Simulation summary

GW (G₀W₀@PBEsol) predicts that RbPtO6I in P312 has a calculated smallest direct gap of 4.011 eV.

DFT-PBEsol gives K2PbSTe in P21/m, #11 (+3.6% [100]/[010] shear strain) a calculated E_g of 1.2 eV.

PET-OMat-S (machine-learned potential) predicts that Ni4Mg2In5Sn in P-42m, #111 has a v_t (polycrystal) of 2.192 km s⁻¹ and a Debye temperature Θ_D from the average sound velocity of 269.3 K.

DFT-PBEsol gives CaGeTe2 in Pm, #6 a K_0 of 36 GPa.

DFT-r2SCAN predicts that ordered Rb0.5Li0.5Cl in P4/nmm, #129 ([001] axis strained uniaxially by +1.6%) has a lattice parameter a of 4.760 Å, a cell length c of 9.306 Å, a density of 2.572 g/cm³, a mean nearest-neighbour distance of 2.636 Å, a minimum first-shell distance around Rb of 3.338 Å and a maximum first-shell bond length around rubidium of 3.943 Å.

DFT-HSE06 gives Ta2MoSi2 in P4/mbm, #127 a D(E) averaged from about 0.2 eV below to about 0.2 eV above E_F of 0.412 states/eV per atom.

SCAN predicts that Ga6P5As in P-4m2, #115 (remark: doubtful: it includes the strain energy of another functional's geometry) has a formation energy per atom of -0.4 eV per atom.

DFT-PBEsol gives NbNi6Si in P-6m2 a wavenumber of the lowest-lying optical phonon at the Brillouin zone centre (negative if imaginary) of 100.6 1/cm, a basal-plane ρ_e-ph at 300 K of 33.35 μΩ cm, a c-axis resistivity due to electron-phonon scattering at 300 K of 9.831 μΩ cm, an electron-phonon mass enhancement parameter λ of 0.128 and an electronic mean free path at T = 300 K of 11.06 nm.

DFT-r2SCAN predicts that SnSe2 in I-42d (-4.5% uniaxial strain along [110], other dimensions held) (remark: without LO-TO splitting) has a maximum zone-center phonon frequency (no LO-TO splitting) of 247 1/cm.

rev-vdW-DF2 gives Sr2PdSn3 in Cm, #8 a formation energy per atom of -0.6 eV per atom.

rigid-ion Morse (force field) predicts that spinel Mg2GeO4 ([001] axis strained uniaxially by +3%) has a V/N of 10 Å³ per atom. Experiment gives unstrained Mg2GeO4 (Fd-3m) a volume of 10.01 Å³/atom (diffraction).

DFT-PBEsol predicts that L12-ordered Ni3Co (biaxial ε_∥ = +1.6%, (001) plane) (remark: without LO-TO splitting) has a maximum zone-center phonon frequency (no LO-TO splitting) of 287 1/cm.

DFT-r2SCAN predicts that K2PdS2 in Cmc21, #36 has a V/N of 25 Å³ per atom.

vdW-DF2 predicts that CrCo2 in P63/mmc, #194 has a V/N of 11 Å³ per atom.

PET-OMat-S (machine-learned potential) gives Cd4SnSe5 in I4/mmm a V/N of 25 Å³ per atom.

DFT-r2SCAN predicts that CuGaSn in F-43m, #216 has a density of 7.376 g/cm³, a mean nearest-neighbour distance of 2.641 Å, a lattice parameter a of 6.099 Å and an average Cu-site bond length (8 nearest neighbors) of 2.641 Å.

PET-OMat-S (machine-learned potential) predicts that Sn2SeTe in Pmm2 has a formation energy per atom of -0.3 eV per atom.

DFT-PBEsol predicts that Sr4Ir4CdInSi2 in I4mm has a K_0 of 52 GPa.

DSH gives Na2CdSnSe3S in P1, #1 a calculated E_g of 3.2 eV.

MACE-MPA-0 (machine-learned potential) predicts that CaLa2YRu in P4/mmm, #123 has a K_0 of 46 GPa.

HSE06+D3(BJ) gives ZrTi2S3Se3 in P3m1, #156 a calculated E_g of 0.0 eV.

SevenNet-0 (machine-learned potential) predicts that Ta2V3Mo in R-3m, #166 has a modulus of rigidity (Hill average) of 44.81 GPa, an E_Hill of 125.7 GPa, a second-order elastic constant C11 of 271.8 GPa, a second-order elastic constant C12 of 177.7 GPa, a second-order elastic constant C13 of 186.8 GPa and a second-order elastic constant C33 of 285.8 GPa.

DFT-HSE06 gives ZnAl2SnN4 in I-42m a wavenumber of the lowest-lying optical phonon at the Brillouin zone centre (negative if imaginary) of 174.1 1/cm.

DFT-HSE06 gives Ta2Sn2S7Se in P3m1 a calculated E_g of 0.0 eV.